Calculations on Pb4Na2Rb2SbAs3 (Cm, No. 8) (under biaxial strain of +2% in the (001) plane) with PBEsol yield a total energy per atom referenced to zero strain of 3.298 meV/atom and an average in-plane stress (tensile positive) of 0.787 GPa.
Calculations on CdZnTe2 (cadmium zinc telluride) (P4/mmm, No. 123) with PBEsol yield a theoretical Eg of 0.00 eV.
With PET-OMAD-S (machine-learned potential), we obtain for Li3VTe4 (lithium vanadium telluride) (P-43m, No. 215) (remark: without LO-TO splitting) a highest optical phonon frequency at Γ of 371 1/cm.
When C5H7N11O6 (P-1) is measured, the volume is 9.97 Å³/atom (150 K, diffraction). With SCAN+rVV10, we obtain for C5H7N11O6 (P-1, No. 2) a cell volume per atom of 9.4 Å3/atom.